Computed values

Compound & Theory & Mean atomic volume [Å³/atom] & experimental value \\
\hline
4H-ZnS & GGA-PBE & 20.2 & volume = 19.81 Å³/atom (4-layer polytype, diffraction) \\